We ran EAM (force field) on the (111) surface of CuAl3 (space group Pm-3m) (9.1 Å film) and found that its E_surf is 1.09 J/m2.
We ran rev-vdW-DF2 on an ultrathin sheet of ordered Sb2Se1.5Te1.5 (space group No. 10) (2L) and found that its valence band maximum below the vacuum level is 5.16 eV.
We ran PBE+D3(BJ) on a neutral Te interstitial in LaSbTe (space group P4/nmm) (24-atom cell) (remark: doubtful) and found that its density of states N(E) averaged over approximately E_F ± 0.4 eV is 0.366 states/eV per atom.
When an ultrathin sheet of Sn3S2Se4 (space group No. 12) (1-layer) is calculated with r2SCAN+D3(BJ), the valence band maximum below the vacuum level is 6.42 eV.
We ran r2SCAN+D3(BJ) on an ultrathin sheet of ordered MoSe1.25S0.75 (space group No. 8) (1-layer) (remark: doubtful) and found that its valence band maximum below the vacuum level is 5.64 eV.
When intermetallic Ru4Cu3Al3(100) surface (space group No. 12) (21.8 Å thick layer) is calculated with PBEsol, the theoretical electronic band gap is 0.00 eV.
We ran PBE on the (001) surface of marcasite LiO2 (space group Pnnm) (6.6 Å film) and found that its density of states N(E) averaged over approximately E_F ± 0.2 eV is 0.797 states/eV per atom.
When the (100) surface of ZrGeTe (space group P4/nmm) (7.7 Å film) is calculated with PBE, the workfunction is 4.26 eV.
When a copper dopant on an iron site in C16 FeZr2 (sublattice concentration 1/8) is calculated with LDA, the density of states N(E) averaged over approximately E_F ± 0.4 eV is 1.092 states/eV per atom.
We ran PBE on intermetallic NbWMo(100) surface (space group No. 42) (6.3 Å thick layer) (remark: doubtful: it includes the strain energy of another functional's geometry) and found that its E_surf is 3.55 J/m2.
We ran PBE on the (11-20) surface of ScNb (space group P-6m2) (9.2 Å film) and found that its workfunction is 3.10 eV.
We ran MACE-MPA-0 (machine-learned potential) on a neutral oxygen vacancy defect (3-fold site) in monoclinic HfO2 (24-atom supercell, Hf-rich conditions) and found that its ΔE_f is 0.59 eV.
When the (11-20) surface of CaMg2Bi2 (space group P-3m1) (4.8 Å film) is calculated with LDA, the CBM depth below vacuum is 3.56 eV.
We ran PBE on SrCaZr2Nb4O16 (space group C2) and found that its ΔE_f is -2.98 eV atom⁻¹.
Measurements on Pt (Fm-3m) find a work function of 5.3 eV (electrode metal). When the (001) surface of Pt (space group Fm-3m) (6.0 Å film) is calculated with PBE+rVV10L, the workfunction is 5.75 eV.
In experiments on BN (hexagonal (h-BN), P63/mmc), the smallest direct gap is 6.4 eV (film, 300 K, photocurrent spectroscopy). We ran HSE06@PBE on an ultrathin sheet of BN (space group No. 42) (2L) and found that its theoretical minimum direct energy gap is 5.733 eV.